compound  symmetry  system  experimental value  method  remark  result
ordered In0.25Ga0.75As  Pmm2  -  -  DFT (LDA)  -  calculated highest occupied to lowest unoccupied eigenvalue gap 0.053 eV
Cs2WO2F4  C2/m  (010) surface, 9.2 Å film  -  HISS  -  VBM depth below vacuum 7.7 eV
MnGe2Cl6  C2/m  neutral H_i, 27-atom supercell, elemental reference states  -  PET-OMat-S (machine-learned potential)  doubtful: it includes the strain energy of another functional's geometry  formation enthalpy 1.3 eV
SiS2  C2/c  -  SiS2 (I-42d): volume 21.34 Å³/atom (diffraction)  PBEsol+D3  -  mean atomic volume 23 Å3/atom
Al6PAs3Sb2  Pm  neutral V_Sb (site 2 of 2), simulation box of 24 atoms  -  DFT-r2SCAN  -  mean radial displacement of the defect's first coordination shell (positive outward) -0.205 Å; largest host-atom relaxation distance 0.440 Å
Ti5AlPb2  I4/mcm  (101) facet, 9.3 Å thick layer  -  HISS  -  density of states N(E) averaged over approximately EF ± 0.2 eV 0.604 states/eV per atom
AsS2  P2_1  Si_S (site 1 of 8), sublattice concentration 1/16  -  rVV10  -  substitution energy 2.1 eV
RhPtCuAl  F-43m  -  -  HSE12s  -  density of states N(E) averaged over approximately EF ± 0.4 eV 0.232 states/eV per atom
MgRu2Ge2  P4/mbm  neutral Mg_Ru, simulation box of 30 atoms  -  r²SCAN+D3(BJ)-ATM  -  density of states N(E) averaged over approximately EF ± 0.4 eV 0.320 states/eV per atom
CuGaAl  P4/nmm  (100) facet, 22.4 Å thick layer  -  BEEF-vdW  -  E_vac − EF 4.7 eV
Ca2AuO2Br  R-3m  (11-20) facet, 3.8 Å thick layer  -  HISS+SOC  -  VBM depth below vacuum 5.3 eV
RuNi2Cu2Al5  P4/mmm  (110) facet, 8.4 Å thick layer  -  DFT-HSE06  -  calculated bandgap energy 0.0 eV
CuAuAgZn4  P2/m  -  -  DFT-r2SCAN  -  average distance between Au and its 11 nearest neighbours 2.766 Å; average distance between Cu and its 11 nearest neighbours 2.665 Å
ordered PtS0.25Se1.25Te0.5  P3m1  As_Se (site 1 of 5), sublattice concentration 1/15  -  HSE03  -  density of states N(E) averaged over approximately EF ± 0.4 eV 0.194 states/eV per atom
ordered In0.25Al0.75As0.25Sb0.75  Cm  (010) facet, 4.3 Å thick layer  -  HSEsol  -  electron affinity χ 3.6 eV
Ti3TaRu2  P4/mmm  -  -  HISS  -  density of states N(E) averaged over approximately EF ± 0.4 eV 0.448 states/eV per atom
CuPSe  Pnma  -  -  DFT-r2SCAN  -  density of states N(E) averaged over approximately EF ± 0.4 eV 0.188 states/eV per atom
CaPt5Sb  P-1  In_Sb, sublattice concentration 1/6  -  DFT-PBEsol  doubtful: the cells may differ in a second way, such as a distortion that only some of them made, so their differences needn't come from the stated change  a 5.334 Å; lattice constant b 5.281 Å; lattice parameter c 10.68 Å
SrNi2F6  C2/m  -  -  LDA+U  -  maximum site-projected spin moment 1.736 Bohr magnetons
Ir5Sn7  I4mm  In substituting for Sn (site 1 of 3), 1 in 21  -  r²SCAN+SOC  doubtful: it includes the strain energy of another functional's geometry  substitution energy 0.2 eV
InGaSe3  Cc  (010) facet, 6.0 Å thick layer  -  HISS  -  calculated bandgap energy 2.8 eV
TlSe-type KInS2  -  (100) facet, 15.4 Å thick layer  -  DFT-PBEsol  -  surface formation energy 0.2 J m-2
CoGa4Al  I4/mcm  neutral V_Co, 24-atom supercell, elemental reference states  -  SOGGA11  doubtful: it includes the strain energy of another functional's geometry  formation enthalpy 1.6 eV
TiS2I2  -  sheet  -  DFT-PBEsol  -  VBM depth below vacuum 5.8 eV
SrSbS2I  P2_1/m  (010) facet, 7.9 Å thick layer  -  DFT-HSE06  doubtful: it includes the strain energy of another functional's geometry  surface formation energy 0.2 J m-2
Zr2BTe  P63/mmc  -  -  mBEEF  -  density of states N(E) averaged over approximately EF ± 0.4 eV 0.421 states/eV per atom
Rb2Na3Br5  C2/m  (010) surface, 6.7 Å film  -  DFT-HSE06  -  surface formation energy 0.2 J m-2
Ta8Nb5  P-1  neutral Nb_Ta (site 4 of 4), 26-atom cell, Ta-rich growth conditions  -  DFT-r2SCAN  -  formation enthalpy 0.0 eV
TeSe5  C2  (100) facet, 15.8 Å thick layer  -  HSE06@PBE  -  calculated bandgap energy 0.9 eV
Y6As5Bi  C2/m  neutral O_i, simulation box of 36 atoms  -  DFT-PBEsol  -  density of states N(E) averaged over approximately EF ± 0.4 eV 0.150 states/eV per atom
Cu9SbAs2S12  I-42m  Ge_As, sublattice concentration 1/4  -  DFT-r2SCAN  -  a 5.290 Å; lattice parameter c 31.74 Å; ⟨dNN⟩ (dopant site, 4-fold coordination) 2.253 Å; volume change per atom -0.182 %
ordered Sr0.25Ca0.75HfO3  Pm  P_O (site 4 of 8), sublattice concentration 1/24  -  DFT-r2SCAN  -  calculated widest gap in the density of states around EF 2.333 eV; calculated highest occupied to lowest unoccupied eigenvalue gap 1.033 eV